Crystal, Space group, Case, Functional, Result, observed
Pb2AlTaO6, Fm-3m, -, LDA, cell volume per atom 12 A^3/atom, -
alpha-nitrogen (N), -, at 1 GPa, vdW-DF-cx, calculated smallest direct gap 6.815 eV, "N2 (Pa-3): optical gap 8.5 eV (film, 6 K, VUV absorption)"